Benchmark for gamma-brass Co2Zn11

Volume: calculated: r²SCAN 13.27 Å³/atom; PBEsol 13.08 Å³/atom; SevenNet-l3i5 (machine-learned potential) 13.87 Å³/atom | experiment: 13.86 Å³/atom (296 K, diffraction)
Lattice constant a: calculated: PBEsol 8.787 Å | experiment: 8.965 Å (single crystal, 293 K, single-crystal X-ray diffraction)